Calculated properties

Task: estimate the r2SCAN-L result for Si2CGe in Pmc2_1 (biaxial ε∥ = -1%, (100) plane).
Answer: volume 14.8 A^3/atom

Q: What does GGA-PBEsol give for Pd3Au in Cmmm?
A: The shear sound speed (polycrystalline) is 1.859 km s⁻¹ and the Debye temperature derived from elastic moduli is 252.6 K.

Task: estimate the vdW-DF2 result for V2MoO6 in P-31m.
Answer: magnetization M 0.44 μ_B/atom

Task: estimate the MACE-MPA-0+D3(BJ) (machine-learned potential) result for ZnCd3S3Se in Amm2.
Answer: bulk modulus K 57 GPa

Q: What does MACE-MPA-0 (machine-learned potential) give for Cu5Co in C2/m?
A: The lowest optical phonon frequency at Γ (imaginary shown as negative) is 110.9 cm⁻¹.

Task: estimate the rev-vdW-DF2 result for Ag3PdSc4 in P4/mmm.
Answer: computed band gap 0.00 eV

Task: estimate the GGA-PBEsol result for Ni2CaSb2 in I4/mmm.
Answer: enthalpy of formation -0.51 eV atom⁻¹

Task: estimate the r2SCAN+SOC result for AlGa3PSb3 in Pmm2.
Answer: computed band gap 0.25 eV

Task: estimate the B1WC result for ScSeCl in Pmmn.
Answer: computed band gap 2.39 eV

Q: What does r²SCAN give for Al2MoTi3 in Cmmm (biaxial ε∥ = +3%, (100) plane)?
A: The unit-cell parameter a is 4.443 Å, the lattice parameter b is 13.98 Å, the lattice constant c is 6.426 Å, the ρ_calc is 4.882 g/cc, the mean nearest-neighbour distance is 2.725 Å and the shortest Mo–neighbor distance in the first coordination shell is 2.689 Å.

Task: estimate the r²SCAN result for GaAl2InAs2P2 in Cm.
Answer: volume 22.9 A^3/atom

Q: What does r²SCAN give for SbNiF6 in R-3?
A: The electronic density of states near the Fermi level (within about 0.2 eV) is 0.198 states/eV per atom, the DOS spin polarization near EF is -74.94 % and the largest single-site spin moment (m_max) is 1.645 Bohr magnetons.

Q: What does B1WC give for NiSeO3 in Pnma (remark: not the ground state)?
A: The magnetization M is 0.40 μ_B/atom.

Task: estimate the GGA-PBEsol result for SrCsP in P4/nmm.
Answer: hole eff. mass (directional harmonic avg.) 0.958 m₀, Hill-averaged shear modulus GH 8.85 GPa, Young's modulus (Voigt–Reuss–Hill average) 23.21 GPa, elastic stiffness coefficient c11 39.51 GPa and elastic stiffness coefficient c12 6.38 GPa

Q: What does Stillinger-Weber (force field) give for Cd2Zn3S2Te3 in Cm?
A: The volume is 26.7 A^3/atom.

Q: What does GGA-PBEsol give for Al4Au3AgO8 in R-3m?
A: The hole eff. mass (directional harmonic avg.) is 0.379 m₀, the Hill-averaged shear modulus GH is 74.92 GPa, the Young's modulus (Voigt–Reuss–Hill average) is 198.0 GPa, the elastic stiffness coefficient c11 is 312.6 GPa and the elastic stiffness coefficient c12 is 96.04 GPa.

Task: estimate the GGA-PBEsol result for Cs3K3P2 in R-3m.
Answer: volume 46.8 A^3/atom

Q: What does Stillinger-Weber (force field) give for HgZn3S3Te in P3m1?
A: The bulk modulus K is 96 GPa.

Q: What does PET-OMat-S (machine-learned potential) give for CoFeSi in P3m1 (+2% biaxial strain parallel to (11-20), zero out-of-plane strain)?
A: The energy difference ΔE with respect to the unstrained lattice is 11.93 meV atom⁻¹ and the mean biaxial stress (tension positive) is 8.373 GPa.

Task: estimate the HSE result for Mn16SiGe in C2/m.
Answer: electronic density of states near the Fermi level (within about 0.4 eV) 0.582 states/eV per atom

Q: What does SevenNet-0 (machine-learned potential) give for RhSrBr6 in R-3m (remark: without LO-TO splitting)?
A: The highest Γ-point phonon frequency is 204 cm⁻¹.

Q: What does SCAN+rVV10 give for ZnCuScMg in P4_2/mmc (remark: doubtful: it includes the strain energy of another functional's geometry)?
A: The total energy with respect to the F-43m-ordered phase is 77.32 meV atom⁻¹.

Task: estimate the LDA result for a 2D slab of Pb2SSe (remark: doubtful).
Answer: conduction band minimum below the vacuum level 3.34 eV

Q: What does PBE0 give for bromoform (CHBr3) in P6_3?
A: The computed direct gap Eg,dir is 5.971 eV.

Q: What does GGA-PBEsol give for AlFe5 in C2/m (FM spin arrangement)?
A: The electronic density of states near the Fermi level (within about 0.2 eV) is 0.836 states/eV per atom, the DOS spin polarization near EF is 18.21 % and the largest single-site spin moment (m_max) is 2.119 Bohr magnetons.

Task: estimate the HSE result for Rh7V in P-6m2 (same cell size and shape as VCo7).
Answer: computed band gap 0.00 eV

Q: What does PBEsol+D3 give for H2TeNF5 in P2_1?
A: The electron effective mass m* is 1.00 m₀.

Task: estimate the SevenNet-0 (machine-learned potential) result for Pt2Co20FeMn in Amm2.
Answer: volume 11.4 A^3/atom

Task: estimate the r²SCAN result for AlGa7As2Sb6 in Pm (biaxial ε∥ = +0.8%, (001) plane).
Answer: unit-cell parameter a 8.604 Å, lattice parameter b 4.302 Å, lattice constant c 11.92 Å, ρ_calc 5.252 g/cc, mean nearest-neighbour distance 2.574 Å and shortest Sb–neighbor distance in the first coordination shell 2.614 Å

Measurements on unstrained PtCo (P4/mmm) find a magnetic anisotropy constant of 4.9 MJ/m³.
Task: estimate the LDA result for L10 PtCo (biaxial ε∥ = +1.5%, (001) plane) (remark: doubtful).
Answer: magnetocrystalline anisotropy per atom (positive favours an easy axis over an easy plane) 0.821 meV atom⁻¹ and magnetocrystalline anisotropy energy density (positive for an easy axis) 10.31 MJ/m³

Task: estimate the PBEsol+DMFT result for VZrHfSe6 in R3 (same cell size and shape as HfZrVS6).
Answer: maximum dynamically screened moment of a d shell in the paramagnetic state 1.193 Bohr magnetons, largest equal-time local magnetic moment of any d shell 2.069 Bohr magnetons and ratio of the quasiparticle effective mass to the band mass 1.958

Q: What does HSE give for Al5Pt4Ta in P4/mmm?
A: The electronic density of states near the Fermi level (within about 0.2 eV) is 0.308 states/eV per atom.